DFT results

Li4MnO6Ti in C2, #5; HSE06; calculated bandgap energy: 4.07 eV
Cu4ScY3 in P4/mmm, #123; r2SCAN; colour parameter L*: 70; CIELAB a*: 1; colour coordinate b*: 8; CIELAB chroma C*: 8
Ga2Pt4Sr in P42/mnm, #136; r2SCAN; average QTAIM atomic volume of Sr: 17.0 Å3; average QTAIM atomic volume of Pt: 20.4 Å3; average QTAIM atomic volume of Ga: 12.7 Å3
Br8CaMg3 in R-3m, #166; r2SCAN + SOC; valence-band spin splitting: 0.00 meV; valence-band spin-splitting coefficient α: 0.00 eV Å; spin-orbit-induced spin splitting in the conduction band: 0.00 meV; conduction-band spin-splitting constant α: 0.00 eV Å
In6SnSr in Cmmm, #65; r2SCAN; ρλ product along the least favorable axis: 14.4 ×10⁻¹⁶ Ω m²
Mn4Pd3Rh in Pmmm, #47; r2SCAN; average QTAIM atomic volume of Mn: 11.3 Å3; average QTAIM atomic volume of Rh: 17.6 Å3; average QTAIM atomic volume of Pd: 17.8 Å3
AuRu3Sc4 in P4/mmm, #123; r2SCAN; EFG tensor eigenvalue Vzz for Sc: 0.76 ×10²¹ V/m²; EFG asymmetry parameter η at the Sc site: 0.86; Sc quadrupolar coupling constant CQ (absolute value): 4.04 MHz; max. NQR freq. (Sc): 0.797 MHz
Ir5NiRh6 in Cmmm, #65; r2SCAN; reflectivity at 450 nm: 76 %; reflectivity at 550 nm: 79 %; reflectivity at 633 nm: 80 %; reflectivity at 650 nm: 80 %
dilithium acetylide (Li2C2) in Immm, #71; r2SCAN; G: 30.2 GPa; elastic modulus: 73.6 GPa; Poisson's ratio σ: 0.22; density: 1.35 g/cm3; hydrostatic bulk modulus: 41.9 GPa; A^U: 1.3; vs measured: density 1.3 g/cm³ (orthorhombic), bulk modulus 39 GPa (powder, synchrotron XRD in a diamond anvil cell)
C5Y3 in P4/mmm, #123; r2SCAN; unscreened intraband plasma energy: 2.75 eV; lowest principal unscreened plasma frequency: 1.60 eV; lowest volume plasmon energy Ep: 2.78 eV; photon-energy span of the clear window above the plasmon: 0.00 eV; αs (opaque sample): 57 %; daylight transmission at 10 nm thickness: 56 %
Fr4O4Os in I4/m, #87; r2SCAN+rVV10; Os 5d electron count per atom (filled states): 5.7; barycentre of the filled part of the Os 5d band referenced to the valence band edge Ev: -3.49 eV; O 2p electron count per atom (filled states): 5.1; barycentre of the filled part of the O 2p band referenced to the valence band edge Ev: -3.41 eV
Pd13Zn3 in Amm2, #38; r2SCAN; Pd 4d electron count per atom (filled states): 9.4; EF-referenced center of mass of the occupied Pd 4d partial DOS: -2.52 eV; Zn 3d electron count per atom (filled states): 10; EF-referenced center of mass of the occupied Zn 3d partial DOS: -6.95 eV